Simulation summary

hexagonal Pd2CoNiGe2 in P-6m2 / DFT-PBEsol / ΔHf -0.3 eV atom⁻¹
hexagonal Li4CuAsF3 in P6/mmm, at 1.5 GPa / DFT-PBEsol / unit cell dimension a 5.088 Å / length of lattice vector c 4.892 Å / mass per unit volume 3.379 g/cm³ / mean NN distance 1.975 Å / minimum first-shell distance around As 2.446 Å / longest As–neighbour distance in the first coordination sphere 2.446 Å
monoclinic SnGe2SiO8 in P2/m / GW (G₀W₀@PBEsol) / calculated band-gap energy 3.8 eV
TiSSe, sheet / vdW-DF-C09 (remark: doubtful) / ionisation energy 6.4 eV
trigonal Ba3Hf2SnO9 in P-3m1 / DFT-PBE (remark: doubtful: it includes the strain energy of another functional's geometry) / ΔHf -3.0 eV atom⁻¹
elpasolite Cs2AgSbCl6, -1.5% biaxial strain in the (001) plane / DFT-PBEsol / mean clamped-ion dielectric constant 4.924 / polarization-averaged long-wavelength refractive index 2.219 / birefringence Δn (ne − no) -0.058
GeTe, sheet, +2% biaxial strain in its plane / PET-MAD-S 1.6 (machine-learned potential) / E_strained − E_unstrained 4.882 meV per atom / avg. in-plane σ2D (tension > 0) 0.776 N/m
tetragonal HfZrS4 in I-4m2 / DFT-PBE / G_Hill 30.31 GPa / VRH Young's modulus 76.50 GPa / C11 199.0 GPa / C12 38.32 GPa / C13 23.88 GPa
trigonal YGaN2 in P3m1, +1.2% biaxial strain in the (0001) plane / DFT-HSE06 (remark: doubtful: it includes the strain energy of another functional's geometry) / E_strained − E_unstrained 1.569 meV per atom
cubic TiSiO4 in F-43m, -0.75% biaxial strain in the (001) plane / LDA+U / V/N 21 Å3/atom
trigonal InGaN2 in P3m1 / DFT-r2SCAN / unit cell dimension a 3.365 Å / length of lattice vector c 5.509 Å / mass per unit volume 6.533 g/cm³ / mean NN distance 1.998 Å
Al2Ga2P3As in Pm, +0.8% uniaxial strain along [100] / r²SCAN+D4 / mh* (harmonic average over directions) 0.325 mₑ
orthorhombic Ca3Sc2Mn17Ge8 in Amm2 / DFT-PBE / magnetic moment per atom 1.0 μB/atom
orthorhombic In2Ga2AlP5 in F222 / DFT-r2SCAN / ΔE vs. Imm2 order -2.804 meV per atom
monoclinic Cr4Ir2O9F2 in C2/m / DFT-r2SCAN / maximum spin magnetic moment on a single atom 2.710 μ_B
orthorhombic Ag3In3Sn2 in Pmm2 / TPSS / calculated band-gap energy 0.0 eV
orthorhombic Ti3VSi2Ge2 in Pmmm / PET-OMAD-S (machine-learned potential) (remark: without LO-TO splitting) / top zone-centre optical mode 362 cm⁻¹
gamma-P3N5, at 4 GPa / DFT-PBEsol / V/N 9 Å3/atom; vs measured: P3N5 (Imm2) at ambient pressure: volume = 9.25 Å³/atom (diffraction)
2H-GaAs / DFT-PBE / mass per unit volume 5.061 g/cm³ / mean NN distance 2.486 Å / unit cell dimension a 4.052 Å / length of lattice vector c 6.676 Å / min. NN distance for Ga 2.486 Å; vs measured: a = 3.989, c = 6.564 Å (powder); GaAs (zincblende, F-43m): density = 5.316 g/cm³ (300 K)
cubic SrRuO3 in Pm-3m / DFT-PBE / average DOS within approximately ±0.2 eV of the Fermi level 0.420 states/eV per atom / spin polarization near the Fermi level -7.52 % / maximum spin magnetic moment on a single atom 1.396 μ_B; vs measured: SrRuO3 (perovskite, Pnma): ordered moment = 1.4 μB (for Ru, neutron diffraction)
trigonal Pt4AlTlP3I3 in P3m1 / DFT-PBEsol / average DOS within approximately ±0.4 eV of the Fermi level 0.429 states/eV per atom
cubic NaBiSe2 in Fd-3m / HSE06@PBE / calculated band-gap energy 1.9 eV
orthorhombic Ca2Si in Pnma, -1% uniaxial strain along [010] / DFT-PBEsol / longest Ca–neighbour distance in the first coordination sphere 3.197 Å / average strain perpendicular to the loading direction 0.371 %
β-Ge3N4 in P63/m, +3.6% uniaxial strain along [1-100], other dimensions held / DFT-PBEsol / uniaxial stress σ (positive in tension) 10.34 GPa